DFT results

compound & symmetry & case & functional & remark & result & experiment \\
\hline
monoclinic Cu₂SiS₃ & - & substitutional vanadium on the silicon site, substituted fraction x = 1/6 & SOGGA & - & calculated widest gap in the density of states around EF 0.463 eV; calculated E_LUMO − E_HOMO 0.052 eV & undoped Cu2SiS3 (Cc): band gap 2.56 eV (powder) \\
NaSr4B3N6 & Im-3m & neutral N vacancy, 28-atom cell & r²SCAN & - & calculated widest gap in the density of states around EF 2.641 eV; calculated E_LUMO − E_HOMO 0.000 eV & - \\
RbScCr₂O₈ & C2/m & - & PBE0 & - & calculated widest gap in the density of states around EF 4.629 eV; calculated E_LUMO − E_HOMO 4.629 eV & - \\
Mg4CdZn3O8 & Pm & neutral Zn vacancy (site 3 of 3), 32-atom cell & DD-RSH-CAM & doubtful & calculated widest gap in the density of states around EF 2.942 eV; calculated E_LUMO − E_HOMO 2.942 eV & - \\
chalcopyrite AgGaSe₂ & - & substitutional cadmium on the silver site, substituted fraction x = 1/8 & MS1 & - & calculated widest gap in the density of states around EF 0.435 eV; calculated E_LUMO − E_HOMO 0.000 eV & undoped AgGaSe2 (I-42d): band gap 1.83 eV (direct) \\
orthorhombic perovskite ZnGeO₃ & - & substitutional silver on the germanium site, substituted fraction x = 1/8 & r2SCAN+D3(BJ) & - & calculated widest gap in the density of states around EF 1.379 eV; calculated E_LUMO − E_HOMO 0.581 eV & - \\
chalcopyrite MgSiP2 & I-42d & - & r²SCAN & - & calculated widest gap in the density of states around EF 1.617 eV; calculated E_LUMO − E_HOMO 1.617 eV & band gap 2.34 eV (chalcopyrite, UV-vis-NIR transmittance) \\
ordered Ga₀.₆Al₀.₄P₀.₆Sb₀.₄ & Cm & substitutional sulfur on the phosphorus site (site 2 of 2), substituted fraction x = 1/9 & HSE & - & calculated widest gap in the density of states around EF 0.669 eV; calculated E_LUMO − E_HOMO 0.000 eV & - \\
ordered Sn₀.₂Si₀.₈C & P3m1 & substitutional antimony on the silicon site (site 1 of 4), substituted fraction x = 1/16 & GGA-PBEsol & - & calculated widest gap in the density of states around EF 0.640 eV; calculated E_LUMO − E_HOMO 0.000 eV & - \\
WMo3Se6Te2 & Pm & - & HSE & - & calculated widest gap in the density of states around EF 1.084 eV; calculated E_LUMO − E_HOMO 1.084 eV & - \\
InGaZnO₄ & Cmcm & substitutional tin on the indium site, substituted fraction x = 1/4 & r2SCAN+D3(BJ)-ATM & - & calculated widest gap in the density of states around EF 1.311 eV; calculated E_LUMO − E_HOMO 0.000 eV & undoped InGaZnO4 (R-3m): band gap 3.27 eV (powder, optical gap) \\
MgGeAs2 & I-42d & Co substituting for Ge, 1 in 10 & HSE & doubtful: the run may have ended in a false, metastable or unconverged electronic or spin state & calculated widest gap in the density of states around EF 1.104 eV; total spin moment ms of the cell 1 Bohr magnetons; largest local spin magnetic moment μ_spin 2.011 Bohr magnetons & - \\
Ga3TeSeS & - & sheet & HSE & - & calculated widest gap in the density of states around EF 2.245 eV; calculated E_LUMO − E_HOMO 2.245 eV & - \\
sodalite-type Ca₄Al₆O₁₃ & - & substitutional hydrogen on the oxygen site (3-fold site), substituted fraction x = 1/26 & DFT-LDA & - & calculated widest gap in the density of states around EF 3.808 eV; calculated E_LUMO − E_HOMO 0.000 eV & - \\
CaH₂F₄ & Fddd & - & GGA-PBEsol & - & calculated widest gap in the density of states around EF 7.685 eV; calculated E_LUMO − E_HOMO 7.685 eV & - \\
Ca₃Mg₂Cu₂P₄ & P3̄m1 & neutral missing copper atom, calculated in a cell of 33 atoms & HSE & - & calculated widest gap in the density of states around EF 0.880 eV; calculated E_LUMO − E_HOMO 0.000 eV & - \\